Calculated properties

Within PBE+U, Co3 F9 K2 Rb1 in P1 is found to have an E<sub>form</sub> of -2.66 eV per atom.
Within SCAN+rVV10, W<sub>2</sub>TiMoTe<sub>8</sub> in No. 156 (remark: doubtful: it includes the strain energy of another functional's geometry) is found to have an E<sub>form</sub> of -0.22 eV per atom.
Nb<sub>2</sub>W<sub>4</sub>C<sub>3</sub>N<sub>3</sub> in No. 156 was studied in r2SCAN, where its a-axis lattice constant equals 2.926 Å, its cell parameter along the c axis equals 17.16 Å, its ρ<sub>calc</sub> equals 13.04 g cm⁻³ and its average nearest-neighbor distance equals 2.179 Å.
Within CAM-B3LYP, CaLa<sub>2</sub>O<sub>4</sub> in No. 227 (remark: without LO-TO splitting) is found to have an ω<sub>max</sub>(Γ) of 498 cm⁻¹.
Within PBEsol, Ti<sub>4</sub>AgAl<sub>5</sub> in No. 123 (+2.4% uniaxial strain along [001]) is found to have a calculated energy gap of 0.00 eV.
Within PBEsol, K<sub>2</sub>TiBr<sub>6</sub> (potassium hexabromotitanate(IV)) in No. 87 is found to have a C<sub>33</sub> of 19.59 GPa, a C<sub>44</sub> of 4.83 GPa, an optical transition energy (median) of 4.295 eV, a VRH Poisson's ratio of 0.335, an isotropic aggregate V<sub>P</sub> of 2.327 km/s and a transverse wave speed c<sub>T</sub> in a polycrystalline solid of 1.160 km/s.
Within r2SCAN+SOC, Zr<sub>3</sub>Ga<sub>2</sub> in No. 127 is found to have an E<sub>form</sub> of -0.62 eV per atom.
NaAgBaFeV<sub>2</sub>O<sub>8</sub> in No. 156 (+2% biaxial strain in the (0001) plane) was studied in PET-OMAD-S (machine-learned potential), where its average volume per atom equals 13.0 Å³/atom.
Within HSE06+D3, C<sub>4</sub>H<sub>4</sub>I<sub>2</sub> in No. 2 is found to have an a-axis lattice constant of 4.636 Å, a b of 5.848 Å, a cell parameter along the c axis of 13.08 Å, a ρ<sub>calc</sub> of 2.894 g cm⁻³ and an average nearest-neighbor distance of 1.281 Å. Experimentally, it has a = 4.408, b = 5.849, c = 12.965 Å (single crystal, 90 K, single-crystal X-ray diffraction, on the paper's own axes).
K2TeCl4Br2 in I4/mmm was studied in WC, where its m<sub>h</sub>* (harmonic average over directions) equals 1.498 m_0.
Within PBEsol, Ni<sub>6</sub>AgAuZn<sub>4</sub> in No. 139 is found to have an average volume per atom of 12.1 Å³/atom.
CrPt5 in Pm (+1.2% uniaxial strain along [010]) was studied in MS-PBEl, where its mean density of states in a window of roughly ±0.4 eV centred on E<sub>F</sub> equals 1.084 states/eV per atom and its largest single-site spin moment (m<sub>max</sub>) equals 2.869 Bohr magnetons.
Sr<sub>2</sub>SnO<sub>4</sub> (distrontium stannate) in No. 14 was studied in PBEsol, where its electron effective mass m* equals 0.38 m_0.
Within PBEsol, InAlB<sub>2</sub>P<sub>4</sub> in No. 156 is found to have an E<sub>form</sub> of -0.03 eV per atom.
PbVO<sub>3</sub> in No. 11 was studied in PBEsol, where its average volume per atom equals 14.7 Å³/atom. Measurements on PbVO3 (P4mm) find a volume of 13.45 Å³/atom (90 K, diffraction).
Within r2SCAN, InGa<sub>2</sub>BSb<sub>4</sub> in No. 160 is found to have a ρ<sub>calc</sub> of 5.632 g cm⁻³, an average nearest-neighbor distance of 2.546 Å, an a-axis lattice constant of 4.261 Å, a cell parameter along the c axis of 42.30 Å and an average distance from the Sb site to the atoms in its nearest-neighbour shell of 2.601 Å.